Simulation summary

compound & symmetry & functional & remark & calculated band gap [eV] & observed \\
\hline
monoclinic CaSmAlTiO6 & Pc, No. 7 & B3LYP & 4f levels left out & 5.19 & - \\
rhombohedral KScO2 & R-3m, No. 166 & DFT (r2SCAN) & - & 4.18 & - \\
Zn3MoO6 & R3 & hybrid DFT (HSE06) & - & 3.23 & - \\
monoclinic KGeSe3 & Cc, No. 9 & DFT (r2SCAN) & - & 1.51 & - \\
orthorhombic Ba2Mn2P3H & Cmcm, No. 63 & hybrid DFT (HSE06) & - & 1.01 & - \\
orthorhombic CaY2Po4 & Cmcm, No. 63 & hybrid DFT (HSE06) & - & 0.76 & - \\
rhombohedral Cu2Ge2O5 & R-3m, No. 166 & DFT (r2SCAN) & - & 0.00 & - \\
monoclinic BiS2 & C2/m, No. 12 & QSGW & - & 1.91 & band gap = 1.1 eV (monoclinic high-pressure phase, powder, UV-Vis-NIR spectroscopy) \\
Cs3Au3Bi2 & R-3m & HSEsol & - & 1.51 & - \\
tetragonal KAgF4 & I4/mcm, No. 140 & hybrid DFT (HSE06) & - & 3.86 & - \\
monoclinic CsFeO2 & Cc, No. 9 & hybrid DFT (HSE06) & - & 4.83 & - \\
monoclinic Ba2Ta4Se3S5 & Pm, No. 6 & HSE06 with spin-orbit coupling & - & 0.86 & - \\
orthorhombic TaW4C5 & Amm2, No. 38 & DFT (r2SCAN) & - & 0.00 & - \\
orthorhombic YVI5 & Cmcm, No. 63 & r2SCAN+U+rVV10 & - & 2.32 & - \\
orthorhombic Li5BO4 & Pbca, No. 61 & hybrid DFT (HSE06) & - & 7.55 & - \\
monoclinic Ag3ScGeO5 & Cc, No. 9 & DFT (r2SCAN) & - & 1.34 & - \\
tetragonal Ta2VBi & P4_2/mmc, No. 131 & r2SCAN+rVV10 & - & 0.00 & - \\
rhombohedral Y2O3 & R3, No. 146 & DD-r2SCANH with spin-orbit coupling & - & 4.87 & Y2O3 (Ia-3): band gap = 5.6 eV (approximate) \\
Sr5VSb4 & P1 & DFT (r2SCAN) & - & 0.14 & - \\
rhombohedral Sr2Zn2SnN4 & R-3m, No. 166 & hybrid DFT (HSE06) & - & 1.53 & - \\
monoclinic Mg2Al2O5 & C2/m, No. 12 & DFT (r2SCAN) & - & 5.06 & - \\
CrMo2O6 & P42/mnm & hybrid DFT (HSE06) & - & 1.16 & - \\
Mn7C & Cmmm & DFT (r2SCAN) & - & 0.00 & - \\
triclinic Sr4O2(SO4)S & P1, No. 1 & DFT (r2SCAN) & - & 3.07 & - \\
orthorhombic TiVO4(NO3) & Pbca, No. 61 & r2SCAN+rVV10 & - & 2.38 & - \\
B3NO6 & P1 & hybrid DFT (HSE06) & - & 2.43 & - \\
rhombohedral MoSn3As6 & R-3m, No. 166 & r2SCAN+rVV10 & - & 0.00 & - \\
tetragonal CoPd5ZnS2 & I-4m2, No. 119 & DFT (r2SCAN) & - & 0.00 & - \\
Ca3CdSe4 & Pm-3m & hybrid DFT (HSE06) & - & 0.42 & - \\
BaFe2TiO6 & R-3m & r2SCAN+U & - & 2.71 & - \\
tetragonal AgF2 & P4_12_12, No. 92 & PBE0 & - & 3.45 & AgF2 (alpha-AgF2, Pbca): band gap = 2.2 eV (ceramic, spectroscopic ellipsometry) \\
BaCo2NbN3 & P21/m & hybrid DFT (HSE06) & - & 0.00 & - \\